Calculated properties

Compound  Symmetry  System  Theory  Remark  Result  lab value
hexagonal ZnTiO3  -  Ru at the Zn position, 1-in-8 replacement  DD-r2SCANH  -  computed widest gap near the Fermi level 2.891 eV; computed gap between filled and empty levels 2.891 eV  undoped ZnTiO3 (R-3): band gap = 3.1 eV
monoclinic Cu2CdSnSe3Te  Cm, no. 8  Ni at the Cu position, 25% Ni substitution  CAM-B3LYP  doubtful  computed widest gap near the Fermi level 2.761 eV  -
Ba3CaTe4  P2/c  -  r2SCAN+D4  -  computed widest gap near the Fermi level 1.958 eV; computed gap between filled and empty levels 1.958 eV  -
rhombohedral Cd2InSbO6  R3, no. 146  Zn at the Cd position (3-fold site), 1-in-6 replacement  HSE06  -  computed widest gap near the Fermi level 2.421 eV; computed gap between filled and empty levels 2.421 eV  -
orthorhombic CsAlSe2  Ama2, no. 40  Si at the Al position, 1-in-8 replacement  HSE06  -  computed widest gap near the Fermi level 1.774 eV; computed gap between filled and empty levels 1.154 eV; net spin moment of the cell 1 μB; largest spin moment on one atom 0.189 μB  -
GaAlN2  Cm  Si substituting for Ga (site 1 of 2), 12.5% Si  r²SCAN  -  computed widest gap near the Fermi level 3.404 eV; computed gap between filled and empty levels 0.000 eV  -
AgMnInTe3  P1  neutral Ag-on-Mn antisite, 36-atom cell  HSE06  -  computed widest gap near the Fermi level 1.030 eV; computed gap between filled and empty levels 0.000 eV; net spin moment of the cell 4.027 μB; largest spin moment on one atom 4.473 μB  -
Ag2Cr2O7  C2/m  -  r2SCAN+rVV10  -  computed widest gap near the Fermi level 1.115 eV; computed gap between filled and empty levels 1.115 eV  -
orthorhombic CdHgZn2Se4  Pmm2, no. 25  neutral Zn monovacancy, supercell size: 32 atoms  HSE06  -  computed widest gap near the Fermi level 1.369 eV; computed gap between filled and empty levels 0.000 eV  -
monoclinic MgCd4SeTe4  Cm, no. 8  -  DSH  -  computed widest gap near the Fermi level 1.985 eV; computed gap between filled and empty levels 1.985 eV  -
cubic ZnTiF6  Fm-3m, no. 225  neutral Ti antisite on the Zn site, supercell size: 32 atoms  MVS  -  computed widest gap near the Fermi level 4.114 eV; computed gap between filled and empty levels 0.000 eV  -
triclinic Au2SeCl2  P-1, no. 2  -  HSE06+D3(BJ)  -  computed widest gap near the Fermi level 1.443 eV; computed gap between filled and empty levels 0.554 eV  -
orthorhombic CsKZnSn  Ama2, no. 40  -  HSE06  -  computed widest gap near the Fermi level 0.988 eV; computed gap between filled and empty levels 0.988 eV  -
tetragonal Ca4BiTe2I  I4/mmm, no. 139  -  HSE06  -  computed widest gap near the Fermi level 1.738 eV; computed gap between filled and empty levels 1.738 eV  -
MgSiO3 post-perovskite  -  Cr at the Si position, 25% Cr substitution  PBEsol  doubtful  computed widest gap near the Fermi level 0.872 eV  undoped MgSiO3 (enstatite, Pbca): band gap = 8.8 eV (300 K, normal-incidence specular reflectance)
cinnabar-type HgSe  -  C at the Se position, 1-in-12 replacement  HSE06+D3(BJ)  -  computed widest gap near the Fermi level 0.932 eV; computed gap between filled and empty levels 0.000 eV  undoped HgSe (F-43m): band gap = 0.0 eV (zero-gap material)
orthorhombic LaInO3  -  As at the O position (3-fold site), 1-in-24 replacement  HSE06  doubtful  computed widest gap near the Fermi level 1.369 eV  -
stannite-type Cu2CdSnSe4  -  O at the Se position, 1-in-16 replacement  HSE06  -  computed widest gap near the Fermi level 0.455 eV; computed gap between filled and empty levels 0.455 eV  undoped Cu2CdSnSe4 (I-42m): band gap = 0.96 eV
trigonal Sc2CF2  P-3m1, no. 164  Si at the C position, 12.5% Si substitution  rVV10  -  computed widest gap near the Fermi level 0.591 eV; computed gap between filled and empty levels 0.591 eV  -
Cd4MnS5  I-4  Se substituting for S (next to 3 Cd and 1 Mn), 1 in 15  r²SCAN  -  computed widest gap near the Fermi level 1.197 eV; computed gap between filled and empty levels 1.197 eV  -
LiC2HO2  P-1  -  DD-r2SCANH  -  computed widest gap near the Fermi level 6.494 eV; computed gap between filled and empty levels 6.494 eV  -
orthorhombic CsI2Br  Pnma, no. 62  -  RS-DDH  -  computed widest gap near the Fermi level 3.671 eV; computed gap between filled and empty levels 3.671 eV  -
hexagonal La2O3  P-3m1  neutral O interstitial, 30-atom cell  RS-DDH  -  computed widest gap near the Fermi level 5.628 eV; computed gap between filled and empty levels 5.628 eV  undoped La2O3 (P-3m1): band gap = 6.0 eV
kesterite-type Cu2ZnGeTe4  -  Cd at the Zn position, 1-in-4 replacement  HSE06  doubtful  computed widest gap near the Fermi level 0.693 eV  -
artroeite (H2PbAlO2F3)  -  neutral F self-interstitial, supercell size: 36 atoms  PBEsol  -  computed widest gap near the Fermi level 4.391 eV; computed gap between filled and empty levels 0.058 eV  -
Ca3InN3  P63/m  neutral H interstitial, 28-atom cell  HSE06  -  computed widest gap near the Fermi level 0.646 eV; computed gap between filled and empty levels 0.086 eV; net spin moment of the cell 1 μB; largest spin moment on one atom 0.049 μB  -
cubic double perovskite Sr2AlNbO6  -  Zr at the Sr position, 1-in-8 replacement  HSE06  -  computed widest gap near the Fermi level 2.945 eV; computed gap between filled and empty levels 1.579 eV  -
tetragonal SrTiO3  -  Bi at the Sr position, 1-in-8 replacement  DD-RSH-CAM  -  computed widest gap near the Fermi level 3.926 eV; computed gap between filled and empty levels 0.000 eV  SrTiO3 (perovskite, I4/mcm): band gap = 3.25 eV (single crystal, 8 K, time-gated photoluminescence)
rhombohedral Rb2KAu3Bi2  R-3m, no. 166  neutral Au monovacancy, supercell size: 32 atoms  HSE06  doubtful: the cell, or its vacuum, may be too small for this result  computed widest gap near the Fermi level 0.624 eV  -
monoclinic AgGeAsO5  C2/c, no. 15  neutral As monovacancy, supercell size: 32 atoms  LDA  -  computed widest gap near the Fermi level 0.774 eV; computed gap between filled and empty levels 0.000 eV  -
15R-SiC  -  Ag at the Si position (site 2 of 5), 1-in-20 replacement  HSE06  -  computed widest gap near the Fermi level 0.867 eV; computed gap between filled and empty levels 0.000 eV  undoped SiC (15R, R3m): band gap = 3.02 eV (0 K)
orthorhombic RbC2N2I3  Pmmn, no. 59  -  HSEsol  -  computed widest gap near the Fermi level 4.082 eV; computed gap between filled and empty levels 4.082 eV  -